First-principles data

half-Heusler ZrNiSn; GGA-PBEsol; density 7.978 g cm⁻³; mean NN distance 2.628 Å; a 6.070 Å; mean distance between the nickel site and the 8 closest atoms 2.628 Å; vs measured: density 7.81 g/cm³ (MgAgAs type, X-ray density, X-ray powder diffraction), a = 6.113 Å (high-resolution synchrotron powder diffraction)
orthorhombic VW (space group Cmmm); GGA-PBE; a 3.098 Å; lattice parameter b 4.451 Å; lattice parameter c 4.292 Å; density 13.18 g cm⁻³; mean NN distance 2.647 Å; shortest W–X distance (X any atom) 2.647 Å
tetragonal HfAu2 (space group I4/mmm); GGA-PBEsol; volume per atom 17.9 A^3/atom
Mg3CdZn4O8 (space group Pm); GGA-PBEsol; d_min(Mg–first shell) 1.956 Å; d_max from Mg to its first coordination shell 2.002 Å
orthorhombic CaZn2 (space group Imma); PET-OMat-S (machine-learned potential); volume per atom 21.3 A^3/atom
rhombohedral BiFeO3 (space group R3c), at 5 GPa; PBE0; magnetic moment per atom 0.00 μB/atom; vs measured: BiFeO3 (perovskite): saturation moment per atom 0.01 μB (in a saturating field, 5 K, weak ferromagnetism of canted antiferromagnet, epitaxial film, SQUID magnetometry)
defect chalcopyrite CdIn2Te4 (space group I-4); r2SCAN meta-GGA; hole effective mass (harmonic mean over directions) 0.260 mₑ
hexagonal TiAl (space group P-6m2); DFT-LDA; density of states N(E) averaged over approximately EF ± 0.2 eV 1.208 states/eV per atom; mean magnitude of the group velocity on the Fermi surface 3.020 10⁵ m/s; max. atomic spin moment ms 0.000 Bohr magnetons; energy relative to the CuPt-type phase -62.40 meV/atom
orthorhombic ScTaGe4 (space group F222), under uniaxial strain of +1.6% in the [100] direction; GGA-PBE; d_max from Sc to its first coordination shell 2.984 Å; average transverse strain -0.262 %
SiO2 (space group P6422); GGA-PBE (remark: doubtful); hole effective mass (harmonic mean over directions) 2.843 mₑ
tetragonal HgGaAlTe4 (space group I-4); PET-OMAD-S (machine-learned potential); shear modulus (VRH average) 16.53 GPa; Hill Young's modulus EH 41.55 GPa; elastic stiffness c11 40.04 GPa; elastic stiffness c12 17.61 GPa; elastic stiffness c13 24.26 GPa; elastic stiffness c33 47.77 GPa
SrPb (space group Cmcm); r2SCAN meta-GGA; enthalpy of formation -0.73 eV atom⁻¹